Q: What does r2SCAN+rVV10 give for Sc2S3 (space group Fddd)?
A: The average volume per atom is 21.1 Å^3/atom.

Q: What does r2SCAN+rVV10 give for BN (space group P-6m2)?
A: The average volume per atom is 8.8 Å^3/atom.
Experimentally, BN (F-43m) has a volume of 5.91 Å³/atom (diffraction).

Task: estimate the r2SCAN+rVV10 result for Mg2HgSe3 (space group P-4m2, No. 115).
Answer: average volume per atom 27.0 Å^3/atom

Q: What does r2SCAN+rVV10 give for YNiGa3Ge (space group I4mm, No. 107)?
A: The average volume per atom is 17.1 Å^3/atom.

Task: estimate the HSE06 result for calcite LuBO3.
Answer: average volume per atom 11.4 Å^3/atom
Measurements on it find a volume of 11.31 Å³/atom (diffraction).

Q: What does r2SCAN give for SrLaAgS3 (space group C2/m, No. 12)?
A: The average volume per atom is 25.2 Å^3/atom.

Task: estimate the r2SCAN+rVV10 result for BiF5 (space group I4/m, No. 87).
Answer: average volume per atom 14.1 Å^3/atom
In experiments on BiF5 (I4/m), the volume is 15.26 Å³/atom (diffraction).

Task: estimate the r2SCAN+U result for Ni7SnB16O32 (space group C2, No. 5).
Answer: average volume per atom 8.0 Å^3/atom

Q: What does r2SCAN give for Bi2MgMnO6 (space group P21/c, No. 14)?
A: The average volume per atom is 11.6 Å^3/atom.

Task: estimate the r2SCAN result for Y2Ni3In5 (space group Cmc21).
Answer: average volume per atom 19.7 Å^3/atom

Task: estimate the HSE06 result for CaGeO3 wollastonite.
Answer: average volume per atom 14.6 Å^3/atom
In the lab, it shows a volume of 14.31 Å³/atom (diffraction).

Q: What does r2SCAN+rVV10 give for Tl2Pd3S4 (space group Fmmm, No. 69)?
A: The average volume per atom is 21.8 Å^3/atom.

Q: What does r2SCAN give for MnGa2F6 (space group C2/c, No. 15)?
A: The average volume per atom is 14.9 Å^3/atom.

Q: What does r2SCAN give for TiMnFe4 (space group P-3m1, No. 164)?
A: The average volume per atom is 12.6 Å^3/atom.

Task: estimate the r2SCAN result for Sn4GeTe4Se (space group R3m, No. 160).
Answer: average volume per atom 30.9 Å^3/atom

Task: estimate the r2SCAN result for CaBi4O9 (space group P2/c, No. 13).
Answer: average volume per atom 14.7 Å^3/atom